Computed values

compound  symmetry  system  lab value  method  remark  result
Ti4CuNi  P4/mmm, tetragonal  under an applied pressure of 4 GPa  -  r2SCAN  -  ΔV/V0 -2.651 %
BrI  Cmcm, orthorhombic  -  BrI (orthorhombic, Cmc21): density 4.3 g/cm³ (298 K)  HSE06+D3  -  lattice parameter a 7.464 Å; b lattice parameter 5.304 Å; unit-cell edge length c 8.497 Å; calculated density 4.084 g/cm³; mean nearest-neighbour distance 2.713 Å; distance from bromine to the closest atom in its first coordination shell 2.713 Å
Sc3TaCo4  P4/mmm, tetragonal  -2% biaxial strain parallel to (001)  -  LDA  -  electronic DOS in a window of about ±0.2 eV centered on the Fermi energy 0.749 states/eV per atom
ZnInPSe  R3m  -  -  PBEsol  -  lowest Γ-point phonon frequency excluding acoustic modes (imaginary reported as negative) 51.66 cm⁻¹
CaSiN2  I-42d, tetragonal  -  CaSiN2 (Pbca): volume 12.11 Å³/atom (150 K, diffraction)  PBEsol+D3(BJ)  -  volume per atom 11.6 Å³ per atom
Ge4SSe3  Pm  +1% uniaxial strain along [010]  -  LDA  doubtful: it relaxed to a cell whose proportions differ from the given one's by over 8%  harmonic average of the effective mass of holes over crystal directions 0.360 m_0; strain energy per atom 0.422 meV/atom; uniaxial stress (tension positive) 0.625 GPa
In3Ga3N3PAs2  P1  -  -  PBEsol  -  volume per atom 18.4 Å³ per atom
TaRh3Co3Al  Amm2  -  -  HSE06  -  computed energy band gap 0.00 eV